Calculated properties

* Cr2O3 in Pn-3m: r2SCAN+U calculated smallest direct band-gap energy Eg,dir 1.99 eV; vs measured: Cr2O3 (corundum, R-3c): smallest direct gap = 3.2 eV (film, 300 K, UV-Vis-IR absorption)
* KCr₂O₄ in C2/m, no. 12: PBE enthalpy of formation -1.92 eV per atom
* orthorhombic lithium manganese dioxide: r2SCAN+rVV10 maximum local moment m_max 3.15 Bohr magnetons, saturation magnetization 0.00 T, energy of the lowest non-ferromagnetic order relative to the ferromagnetic state -138 meV per magnetic atom; vs measured: ordered moment = 3.69 μB (for Mn, at 11 K, by neutron diffraction, on a powder)
* MoSiTe₃ in R3̄, no. 148: r2SCAN+rVV10 maximum local moment m_max 2.19 Bohr magnetons, saturation magnetization 0.00 T, energy of the lowest non-ferromagnetic order relative to the ferromagnetic state -111 meV per magnetic atom
* double perovskite Ba₂NiMoO₆: r2SCAN maximum local moment m_max 1.66 Bohr magnetons, saturation magnetization 0.00 T, energy of the lowest non-ferromagnetic order relative to the ferromagnetic state -27 meV per magnetic atom; vs measured: ordered moment = 2.04 μB (for Ni, neutron powder diffraction)
* Cs₂Mn₄SnTe₃ in Amm2, no. 38: r2SCAN+rVV10 volume per atom 31.5 Å3/atom
* RbBaBi2O6 in Fm-3m: r2SCAN theoretical density 7.75 g/cm3, cohesive energy 4.08 eV per atom, density of states at the Fermi energy 0.07 per eV per atom
* CeTh in P4/nmm, no. 129: r2SCAN maximum local moment m_max 0.72 Bohr magnetons, saturation magnetization 0.00 T, absolute value of the spin polarization at EF 0.0 %, energy of the lowest non-ferromagnetic order relative to the ferromagnetic state -31 meV per magnetic atom